DFT results

crystal	space group	system	experimental value	functional	remark	result
ZrWCrC	P-6m2	on the lattice of ZrTaCrC	-	r²SCAN	-	computed band gap 0.00 eV
Zr<sub>3</sub>TaC<sub>2</sub>	C2/m	-	-	MACE-MPA-0 (machine-learned potential)	-	E<sub>form</sub> -0.60 eV atom⁻¹
La<sub>4</sub>Al<sub>2</sub>O	I4/mmm	-	-	MACE-MPA-0 (machine-learned potential)	-	E<sub>form</sub> -1.00 eV atom⁻¹
O1-NiO<sub>2</sub>	-	+1.5% uniaxial strain along [0001]	-	rVV10	doubtful: it relaxed to a cell whose proportions differ from the given one's by over 8%	orientationally averaged effective hole mass (harmonic average) 3.358 mₑ; strain energy E<sub>s</sub> 0.305 meV atom⁻¹; uniaxial stress (tension positive) 0.628 GPa
Ca<sub>2</sub>Al<sub>2</sub>Te<sub>5</sub>	P-3m1	-0.8% biaxial strain in the (0001) plane	-	rev-vdW-DF2	-	cell volume per atom 32.5 A^3/atom
beta-MnO2	P42/mnm	-	ordered moment 2.34 μB (for Mn)	SCAN	-	maximum site-projected spin moment 2.601 μB
ZrTiVN<sub>3</sub>	P3m1	-4.5% biaxial strain in the (11-20) plane, other dimensions held	-	r²SCAN	-	near-Fermi-level density of states (DOS, window half-width ≈ 0.2 eV) 0.463 states/eV per atom; strain energy E<sub>s</sub> 99.14 meV atom⁻¹; average of the two in-plane principal stresses (tension taken as positive) -38.34 GPa
ScTa<sub>3</sub>	Fm-3m	-	-	SevenNet-l3i5 (machine-learned potential)	-	bulk elastic modulus 141 GPa
Mn<sub>2</sub>FeCoC<sub>4</sub>	I-4	-2.4% uniaxial strain along [001]	-	PBEsol	-	cell volume per atom 9.4 A^3/atom
TaNbPd4	Cmmm	-1% biaxial strain in the (001) plane	-	r²SCAN	-	unit-cell parameter a 4.705 Å; cell length b 8.333 Å; c-axis lattice parameter 4.786 Å; D<sub>calc</sub> 12.38 g cm⁻³; ⟨d<sub>NN</sub>⟩ 2.718 Å; smallest first-neighbour distance of niobium 2.717 Å
Ba2RuHgN	P4/mmm	-	-	GAM	-	near-Fermi-level density of states (DOS, window half-width ≈ 0.2 eV) 0.603 states/eV per atom; modulus of rigidity (Hill average) 24.56 GPa; Young's modulus E in the Hill approximation 62.65 GPa; C11 76.38 GPa; C12 10.78 GPa; C13 23.23 GPa
scheelite-type ZrGeO<sub>4</sub>	-	-1.5% biaxial strain in the (001) plane	unstrained ZrGeO4 (I41/a): volume 10.41 Å³/atom (diffraction)	rigid-ion Morse (force field)	-	cell volume per atom 10.3 A^3/atom
NbWMoSe<sub>6</sub>	P3m1	-	-	GFN1-xTB (tight binding)	doubtful: it relaxed to a cell whose proportions differ from the given one's by over 8%	near-Fermi-level density of states (DOS, window half-width ≈ 0.2 eV) 0.533 states/eV per atom; modulus of rigidity (Hill average) 28.27 GPa; Young's modulus E in the Hill approximation 72.45 GPa; C11 134.9 GPa; C12 31.25 GPa; C13 18.95 GPa
Ta<sub>7</sub>Mo	R-3m	+1.2% uniaxial strain along [1-100]	-	r²SCAN	-	mean transverse strain ε<sub>trans</sub> -0.431 %
Hf<sub>5</sub>ZrO<sub>3</sub>	R3	-	-	LDA	-	E<sub>form</sub> -2.07 eV atom⁻¹
Rb<sub>2</sub>NbVS<sub>4</sub>	P-6m2	-	-	PBEsol	-	bulk elastic modulus 75 GPa
C<sub>12</sub>H<sub>24</sub>As<sub>2</sub>Te<sub>2</sub>	P-1	-	-	PET-OMAD-S+D3(BJ) (machine-learned potential)	-	modulus of rigidity (Hill average) 6.85 GPa; Young's modulus E in the Hill approximation 17.02 GPa; Poisson's ratio (Voigt–Reuss–Hill average) 0.242
InGa4Sb5	Imm2	-	-	OFR2	doubtful: it includes the strain energy of another functional's geometry	E<sub>form</sub> -0.17 eV atom⁻¹
HfTa<sub>3</sub>Nb<sub>3</sub>C<sub>7</sub>	R3m	-	-	PBEsol	-	near-Fermi-level density of states (DOS, window half-width ≈ 0.4 eV) 0.312 states/eV per atom
MgZr<sub>2</sub>Mo	P4/mmm	+1.5% uniaxial strain along [001]	-	r²SCAN	-	cell volume per atom 20.8 A^3/atom
C<sub>12</sub>H<sub>12</sub>N<sub>2</sub>Te<sub>2</sub>	P-1	at 2 GPa	-	rVV10	-	lowest zone-center optical phonon frequency (negative if imaginary) 51.61 cm^-1
Fe<sub>3</sub>N<sub>2</sub>	I4/mmm	-	-	r²SCAN	doubtful: it includes the strain energy of another functional's geometry	E<sub>form</sub> 0.16 eV atom⁻¹
Na<sub>4</sub>CdAs<sub>2</sub>	R-3m	+1.2% biaxial strain in the (0001) plane	-	DD-RSH-CAM	-	computed band gap 1.37 eV
YbNi<sub>2</sub>As<sub>2</sub>	I4/mmm	+2% biaxial strain in the (100) plane	-	r²SCAN	-	cell volume per atom 16.3 A^3/atom
rock-salt TaC	Fm-3m	+1.6% uniaxial strain along [110]	unstrained TaC (Fm-3m): volume 11.04 Å³/atom (diffraction)	BLYP	-	cell volume per atom 11.7 A^3/atom
ordered MoS<sub>0.5</sub>Te<sub>1.5</sub>	P3m1	+2% biaxial strain in the (0001) plane	-	PBEsol+DMFT	-	max. long-lived d moment (PM state) 0.127 μB; max. d-shell μ<sub>inst</sub> 1.801 μB; quasi-particle mass in units of the bare band mass 1.153
WC	P4/nmm	-	-	HSE06	-	near-Fermi-level density of states (DOS, window half-width ≈ 0.2 eV) 0.390 states/eV per atom; Fermi velocity averaged over the Fermi surface 8.851 10⁵ m/s
LaSiO	R-3m	-	-	HSE06	-	computed band gap 0.95 eV
O3-NaCoO<sub>2</sub>	-	-	-	PBEsol	-	E<sub>form</sub> -1.40 eV atom⁻¹
BaSeBr	Immm	on the lattice of BaSBr	-	HSE06	-	⟨d<sub>NN</sub>⟩ 2.962 Å; mean radius of the first coordination shell around the selenium site 2.390 Å
Cu2Cr3SbSe8	R-3m	spins parallel	-	PBEsol	-	unit-cell parameter a 7.279 Å; c-axis lattice parameter 18.58 Å; D<sub>calc</sub> 6.056 g cm⁻³; ⟨d<sub>NN</sub>⟩ 2.429 Å
K<sub>3</sub>AsP<sub>2</sub>	C2/c	-	-	HSE06	doubtful	orientationally averaged effective hole mass (harmonic average) 2.278 mₑ